Within hybrid DFT (HSE06), AgCsCu₂Te₂ (P1̄) is found to have a theoretical bandgap energy of 1.27 eV.
Within DFT (r2SCAN), Bi₃Cs₇Cu₂ (R3̄m) is found to have an atomic volume of 46.2 A^3/atom.
Within hybrid DFT (HSE06), Sr2TaWO6 (I4/m) is found to have a theoretical minimum vertical gap between the valence and conduction bands of 1.13 eV.
Within r2SCAN+U, F₅Ni₂ (C2/c) is found to have a total magnetic moment per atom of 0.71 Bohr magnetons per atom.
B₁₂Ta₅ (Immm) (without spin polarization) was studied in DFT-PBE, where its atomic volume equals 9.5 A^3/atom.
BaMgPt (Pnma) was studied in DFT-PBE, where its atomic volume equals 27.0 A^3/atom.
Au₂CaO₃ (Pccm) was studied in DFT (r2SCAN), where its heat of formation equals -1.09 eV atom⁻¹.
Within DFT-PBE, Ge₆Ir₆Zr₅ (Im3̄m) is found to have a heat of formation of -0.71 eV atom⁻¹.
Cl₄F₂MoW (Cm) was studied in r2SCAN+rVV10, where its site magnetic moment (max.) equals 1.14 μ_B and its saturation magnetic polarisation Js equals 0.29 T.
Within DFT (r2SCAN), Ni2Au7P (P63/mmc) is found to have a total magnetic moment per atom of 0.00 Bohr magnetons per atom.
Measurements on Cu2ZnSiS4 (orthorhombic, Pmn21) find a density of 3.94 g/cm³. Cu2ZnSiS4 (Pc) was studied in DFT (r2SCAN), where its volumetric mass density equals 4.04 g/cm^3, its energy relative to competing phases equals -17 meV/atom and its E_coh per atom equals 3.90 eV atom⁻¹.
Within GW (G₀W₀@HSE06), Ag₂Sn₂Te₃ (R3̄m) (start: HSE06) is found to have a theoretical bandgap energy of 0.78 eV.
tavorite-type FeHO₅S (C2/c) was studied in DFT-PBEsol, where its volumetric mass density equals 3.32 g/cm^3.
Within HSE06, of the electrons alone, at long wavelengths, KSc(CO3)2 (R-3) is found to have a real part of the refractive index of 1.609 and a birefringence δ of 0.227.
Within r2SCAN+rVV10, Cs₂Se₉Sn₄ (P1) is found to have a volumetric mass density of 4.93 g/cm^3, an energy relative to competing phases of 37 meV/atom and an E_coh per atom of 3.33 eV atom⁻¹.
BiPtSb (P2₁3) was studied in r2SCAN+rVV10, where its atomic volume equals 24.0 A^3/atom.
Within r2SCAN+rVV10, KZn4Sb3 (P4/mmm) is found to have a total magnetic moment per atom of 0.00 Bohr magnetons per atom.
Within r2SCAN+U, Ba₄FeO₈Ta (Cmmm) is found to have a maximum spin polarization of the current over all directions of 0.0 %, a maximal altermagnetic spin-splitting energy of 0.00 eV and an average AM spin splitting of 0.000 eV.
Br₂FHf (C2/m) was studied in r2SCAN+rVV10, where its atomic volume equals 24.7 A^3/atom.
When CdSe4Tl2 (I-4) is measured, the band gap is 0.84 eV (thiogallate type). CdSe₄Tl₂ (I4̄) was studied in G0W0 with spin-orbit coupling, where its theoretical bandgap energy equals 0.84 eV.
AgCl₃ (P6̄m2) was studied in DFT-PBE, where its atomic volume equals 34.6 A^3/atom.
Within DFT (r2SCAN), LiMoO₆Ta (R3) is found to have a volumetric mass density of 6.06 g/cm^3, an energy relative to competing phases of 41 meV/atom and an E_coh per atom of 6.11 eV atom⁻¹.
Within DFT-PBE, BaLi₂Se₄Ti (Fddd) (without spin polarization) is found to have an atomic volume of 27.2 A^3/atom.
BaLa₄N₄O (Imm2) was studied in DFT (r2SCAN), where its atomic volume equals 19.3 A^3/atom.
Measurements on AlF4Tl (tetragonal, P4/mmm) find a density of 6.09 g/cm³. Within DFT (r2SCAN), AlF₄Tl (P4/mbm) is found to have a volumetric mass density of 6.19 g/cm^3, an energy relative to competing phases of -22 meV/atom and an E_coh per atom of 4.79 eV atom⁻¹.
Within DFT (r2SCAN), B₂Re₃Ti (Fmm2) is found to have a heat of formation of -0.47 eV atom⁻¹.
Sc2CoNi3Sn2 (Pn-3m) was studied in DFT-PBEsol, where its volumetric mass density equals 8.00 g/cm^3 and its density of states at the Fermi energy equals 0.48 per eV per atom.
As measured, B3LaO6 (C2/c) has a volume of 10.60 Å³/atom (diffraction). Within DFT (r2SCAN), B₃LaO₆ (C2) is found to have an atomic volume of 13.2 A^3/atom.
Within DFT (r2SCAN), ClCoO₄Re (R3m) (remark: the magnetic order is undecided) is found to have a site magnetic moment (max.) of 2.43 μ_B, a saturation magnetic polarisation Js of 0.00 T and an energy by which FM order is favored over the best competing order of 0.0 meV per magnetic atom.
Pb₂Rh₃Tl₄ (I4/mcm) was studied in DFT (r2SCAN), where its bulk elastic modulus equals 83 GPa.
Within DFT-PBE, LiScIrSb (F-43m) is found to have a total magnetic moment per atom of 0.00 Bohr magnetons per atom.
BiCl₃Li₄S₂ (R3̄m) was studied in r2SCAN+D4, where its atomic volume equals 18.8 A^3/atom.